Task: estimate the the learned potential PET-OMATPES, at its own relaxed structure and not DFT's result for tetragonal Mn1 N2 Sr1 (P4/nmm).
Answer: mean atomic volume of the MLFF-optimized structure 13.47 Å³ per atom, formation energy from a machine learning potential at its own optimized geometries -0.770 eV atom⁻¹ and energy relative to competing phases from a machine-learning potential at its own optimized geometries 65 meV per atom

Task: estimate the the learned potential PET-MAD, at its own relaxed structure and not DFT's result for monoclinic B1 Ba2 Cu1 O5 (P2/m).
Answer: mean atomic volume of the MLFF-optimized structure 16.03 Å³ per atom, formation energy from a machine learning potential at its own optimized geometries -2.399 eV atom⁻¹ and energy relative to competing phases from a machine-learning potential at its own optimized geometries 36 meV per atom

Q: What does the learned potential PET-MAD, at its own relaxed structure and not DFT's give for orthorhombic Ge1 Ru2 (Pnma)?
A: The mean atomic volume of the MLFF-optimized structure is 13.76 Å³ per atom, the formation energy from a machine learning potential at its own optimized geometries is -0.076 eV atom⁻¹ and the energy relative to competing phases from a machine-learning potential at its own optimized geometries is 104 meV per atom.

Q: What does the learned potential PET-OMat, at its own relaxed structure and not DFT's give for triclinic I6 In1 Ni1 Tl1 (P-1)?
A: The mean atomic volume of the MLFF-optimized structure is 55.10 Å³ per atom, the formation energy from a machine learning potential at its own optimized geometries is -0.440 eV atom⁻¹ and the energy relative to competing phases from a machine-learning potential at its own optimized geometries is 4 meV per atom.

Task: estimate the the learned potential PET-MAD, at its own relaxed structure and not DFT's result for cubic Mg1 O4 Sc2 (Fd-3m).
Answer: mean atomic volume of the MLFF-optimized structure 11.94 Å³ per atom, formation energy from a machine learning potential at its own optimized geometries -3.582 eV atom⁻¹ and energy relative to competing phases from a machine-learning potential at its own optimized geometries 41 meV per atom

Q: What does the learned potential PET-MAD, at its own relaxed structure and not DFT's give for tetragonal O5 Y2 Zn2 (I-42d)?
A: The mean atomic volume of the MLFF-optimized structure is 12.01 Å³ per atom, the formation energy from a machine learning potential at its own optimized geometries is -2.788 eV atom⁻¹ and the energy relative to competing phases from a machine-learning potential at its own optimized geometries is 114 meV per atom.

Task: estimate the the learned potential PET-MAD, at its own relaxed structure and not DFT's result for Ca3Sc (P312).
Answer: mean atomic volume of the MLFF-optimized structure 38.18 Å³ per atom, formation energy from a machine learning potential at its own optimized geometries 0.027 eV atom⁻¹ and energy relative to competing phases from a machine-learning potential at its own optimized geometries 27 meV per atom

Q: What does the learned potential PET-MAD, at its own relaxed structure and not DFT's give for orthorhombic Zn2TiO4 (zinc orthotitanate) (Pbcn)?
A: The mean atomic volume of the MLFF-optimized structure is 10.97 Å³ per atom, the formation energy from a machine learning potential at its own optimized geometries is -2.314 eV atom⁻¹ and the energy relative to competing phases from a machine-learning potential at its own optimized geometries is 78 meV per atom.
In experiments on Zn2TiO4 (P4322), the volume is 10.81 Å³/atom (diffraction). In experiments on Zn2TiO4 (Fd-3m), the formation enthalpy is -1650 kJ/mol (298 K, experimental value quoted from Kubaschewski's tables).

Task: estimate the the learned potential PET-MAD, at its own relaxed structure and not DFT's result for tetragonal TiF4 (titanium tetrafluoride) (P-42_1m).
Answer: mean atomic volume of the MLFF-optimized structure 12.99 Å³ per atom, formation energy from a machine learning potential at its own optimized geometries -3.627 eV atom⁻¹ and energy relative to competing phases from a machine-learning potential at its own optimized geometries -556 meV per atom
Measurements on TiF4 (Pnma) find a formation enthalpy of -1650.1 kJ/mol (298 K).

Q: What does the learned potential PET-MAD, at its own relaxed structure and not DFT's give for hexagonal Au1 Nb1 Sn2 (P-62m)?
A: The mean atomic volume of the MLFF-optimized structure is 21.12 Å³ per atom, the formation energy from a machine learning potential at its own optimized geometries is -0.062 eV atom⁻¹ and the energy relative to competing phases from a machine-learning potential at its own optimized geometries is 83 meV per atom.

Q: What does the learned potential PET-MAD, at its own relaxed structure and not DFT's give for monoclinic As4 Ge2 Pt1 (P2/m)?
A: The mean atomic volume of the MLFF-optimized structure is 22.31 Å³ per atom, the formation energy from a machine learning potential at its own optimized geometries is -0.219 eV atom⁻¹ and the energy relative to competing phases from a machine-learning potential at its own optimized geometries is 61 meV per atom.

Q: What does the learned potential PET-MAD, at its own relaxed structure and not DFT's give for LuPd2 (P63/m)?
A: The mean atomic volume of the MLFF-optimized structure is 18.22 Å³ per atom, the formation energy from a machine learning potential at its own optimized geometries is -0.800 eV atom⁻¹ and the energy relative to competing phases from a machine-learning potential at its own optimized geometries is 173 meV per atom.